Simulation summary

Q: What does DFT (PBEsol) give for Rb2MnTe2 [Ibam]?
A: The mean atomic volume is 38.3 Å³/atom.
Measurements on it find a volume of 39.08 Å³/atom (diffraction).

Task: estimate the HSEsol result for ScBi$_{2}$FeO$_{6}$ [R3] (under uniaxial strain of +1.5% in the [0001] direction) (remark: not the ground state).
Answer: maximum site-projected spin moment 3.970 μ_B